Compound; Symmetry; System; Method; Remark; Result; experiment
AuRbS₂O₈; #2; point defect Cuᵢ[0], 36-atom host supercell; r2SCAN; doubtful: the cell isn't fully relaxed; "cell spin magnetic moment 1 Bohr magnetons; highest spin moment of any atom 0.541 Bohr magnetons"; -
Ag3AuSe2; R32; Cd substituting for Au, 1 in 4; PBEsol; -; substitution energy E_sub 0.21 eV; -
CrWTa₄(110) surface; #123; film thickness 4.5 Å; r2SCAN; -; "average nearest-neighbor distance 2.531 Å; film thickness t from the outermost nuclear positions 2.129 Å; minimum interatomic distance 2.434 Å"; -
Zr₂SeS; #7; -; PBEsol; -; mean atomic volume 18.3 Å³/atom; -
AgTi₂(101) surface; #139; film thickness 11.3 Å; PBEsol; -; N(E) within ~0.2 eV of EF 1.103 states/eV per atom; -
Ta₂CN(11-20) surface; #187; film thickness 5.9 Å; r2SCAN; -; calculated energy gap 0.00 eV; -
AgCoBa₂N; #123; point defect Cl_{N}, sublattice concentration 1/6; PBEsol; -; substitution energy E_sub -0.37 eV; -
MnCo2Al; Fm-3m; Rh substituting for Co, 1 in 16; N12; -; "N(E) within ~0.4 eV of EF 0.667 states/eV per atom; spin polarisation near the Fermi level 69.31 %; cell spin magnetic moment 32.1 Bohr magnetons; highest spin moment of any atom 2.584 Bohr magnetons"; -
Pt₃Fe; #139; -; PBEsol+DMFT; -; "maximum long-time d-shell magnetic moment in the paramagnetic phase 2.822 Bohr magnetons; highest instantaneous on-site magnetic moment of the d electrons 2.986 Bohr magnetons"; -
Au₂PdMg₄; -; thin film exposing the (0001) face, slab thickness of about 15 Å, indexed in the ordered cell, Mg atoms nearest the surface replaced with Cd; rev-vdW-DF2; -; calculated energy gap 0.00 eV; -
YSeF; #129; -; HSEsol; -; "calculated direct band gap 1.744 eV; directionally averaged hole effective mass (harmonic mean) 0.421 mₑ"; -
CuIn2AsSe2; I-4m2; (100) surface, 4.2 Å film; HSE06; -; calculated direct band gap 1.432 eV; -
TiS₃; #11; -; PBEsol; -; "calculated max. energy gap near EF 0.214 eV; calculated ε(lowest unoccupied) − ε(highest occupied) 0.214 eV"; optical gap 1.0 eV (rounded literature value)
BiSn₄La₃; #140; point defect V_{Bi}[0], pure-element reservoirs, 32-atom supercell; r2SCAN; -; formation energy E_f 1.80 eV; -
wolframite-type NbInO₄; -; -; PBEsol; -; mean atomic volume 12.1 Å³/atom; volume 11.96 Å³/atom (diffraction)
WUB₄; #65; -; r2SCAN; doubtful; highest spin moment of any atom 1.558 Bohr magnetons; -
WNb₃CN₃; #156; -; PBEsol; -; formation enthalpy -1.00 eV per atom; -
Fe₄Ge(110) surface; #87; film thickness 13.1 Å; SevenNet-l3i5 (machine-learned potential); -; γ_surf 2.23 J m-2; -
BiAsSe₃; #160; two-dimensional crystal, 2 monolayers; HISS; -; conduction band minimum below the vacuum level 4.93 eV; -
AlIrRuMo₅; #25; -; HSE06; -; N(E) within ~0.4 eV of EF 0.424 states/eV per atom; -
RuCuZn2; R-3m; -; r2SCAN+D3(BJ); doubtful: it includes the strain energy of another functional's geometry; formation enthalpy 0.00 eV per atom; -
Ga₇P₃AsSb₃; #8; point defect V_{Ga}[0] (site 1 of 7), pure-element reservoirs, 42-atom supercell; r2SCAN+D3(BJ); doubtful; formation energy E_f 1.81 eV; -
ThCs₂I₆(111) surface; #225; film thickness 20.6 Å; HSE06; -; IP 6.56 eV; -
Ni₂Pt₂W(001) surface; #12; film thickness 8.6 Å; HSE06; doubtful: it includes the strain energy of another functional's geometry; γ_surf 2.60 J m-2; -
Al₃Cu₃Ir₂(11-20) surface; #156; film thickness 10.4 Å; BEEF-vdW; -; N(E) within ~0.2 eV of EF 0.419 states/eV per atom; -
MnS₂; #166; two-dimensional crystal, 1 layer thick; LDA; -; "N(E) within ~0.2 eV of EF 0.505 states/eV per atom; spin polarisation near the Fermi level -25.32 %; highest spin moment of any atom 2.343 Bohr magnetons; magnetocrystalline anisotropy K per atom (K > 0 for an easy axis) -0.080 meV atom⁻¹; magnetocrystalline anisotropy energy per unit film area (positive for an easy axis) -0.450 mJ/m²; local orbital moment on the most magnetic species 0.001 Bohr magnetons"; -
scheelite-type LuVO4; I41/a; -; r2SCAN; -; mean atomic volume 11.3 Å³/atom; LuVO4 (I41/amd): volume 12.80 Å³/atom (298 K, diffraction)
RuSc₆Te₂; #157; point defect Mo_{Sc} (11-fold site), sublattice concentration 1/18; r2SCAN; -; "lattice parameter along the a axis 7.677 Å; unit-cell parameter c 3.813 Å; ⟨dNN⟩ (dopant site, 11-fold coordination) 3.133 Å; relative change in volume per atom -2.038 %"; -
Cu₃KSe₂; #12; point defect Ni_{Cu} (9-fold site), sublattice concentration 1/18; r2SCAN+rVV10; -; substitution energy E_sub 0.47 eV; -
AuLaN(100) surface; #129; film thickness 9.1 Å; r2SCAN; -; "average nearest-neighbor distance 2.302 Å; film thickness t from the outermost nuclear positions 7.133 Å; minimum interatomic distance 2.152 Å"; -
TiNb2C; P63/mmc; (10-10) surface, 5.3 Å film; SevenNet-0 (machine-learned potential); -; γ_surf 2.45 J m-2; -
Mg3Ir2ZnSi2; P3m1; Mn substituting for Mg (next to 4 Ir, 4 Mg and 3 Si), 1 in 12; PBEsol; -; "N(E) within ~0.4 eV of EF 0.284 states/eV per atom; spin polarisation near the Fermi level 6.98 %; cell spin magnetic moment 3.883 Bohr magnetons; highest spin moment of any atom 3.666 Bohr magnetons"; -